Simulation summary

formula & space group & case & functional & result & observed \\
\hline
SrIr2Si2 & I4/mmm, No. 139 & - & r²SCAN+rVV10 & ΔEf -0.95 eV per atom & - \\
W2OsB2 & Pnnm, No. 58 & - & r²SCAN+rVV10 & average volume per atom 11.1 Å^3/atom & - \\
β-gallia(100) & - & - & r2SCAN & ionisation energy 7.31 eV & - \\
Y2MgIr2 & Immm & (112) surface & r2SCAN & work function 3.57 eV & - \\
BaAlGeH & P3m1, No. 156 & - & HSE06 & calculated smallest valence-to-conduction band separation at the same k-point 1.64 eV & - \\
AlB2-type hafnium diboride(10-11) & P6/mmm, No. 191 & - & r²SCAN+rVV10 & work function 4.35 eV & HfB2 (P6/mmm): work function 3.6 eV (298 K) \\
MgOs3B4 & Cmcm, No. 63 & - & r²SCAN+rVV10 & average volume per atom 10.4 Å^3/atom & volume 10.53 Å³/atom (diffraction) \\
ZrAu2Zn(111) & Fm-3m, No. 225 & - & r²SCAN+rVV10 & work function 4.69 eV & - \\